| Compound | Space group | Case | Method | Result | measured |
|---|---|---|---|---|---|
| tetragonal ordered Sc$_{0.5}$In$_{0.5}$N | #123 | substitutional O on the N site (next to 2 In and 4 Sc), sublattice concentration 1/16 | MACE-MPA-0 (machine-learned potential) | energy of substitution -3.16 eV | - |
| triclinic SnZrGe$_{2}$O$_{8}$ | #2 | - | rigid-ion Morse (force field) | VRH shear modulus G 131.1 GPa; Young's modulus (Voigt–Reuss–Hill average) 338.9 GPa; highest zone-center phonon frequency of the computed cell 871.2 cm⁻¹; Poisson's ratio (Voigt–Reuss–Hill average) 0.293; longitudinal sound velocity v$_{l}$ (polycrystalline) 8.212 km/s; v$_{t}$ (polycrystal) 4.442 km/s | - |
| Sn3C2Ge | P3m1 | (11-20) surface, 3.7 Å film | DFT (PBEsol) | mean nearest-neighbour (NN) spacing 2.168 angstrom; height difference between the highest and lowest nuclei in the film 3.350 angstrom; minimum distance between any two atoms 2.062 angstrom | - |
| Au | Im-3m | (111) surface, 12.4 Å film | DFT (PBE) | theoretical E$_{g}$ 0.00 eV | bulk Au (Fm-3m): band gap 0 eV (a metal, no gap) |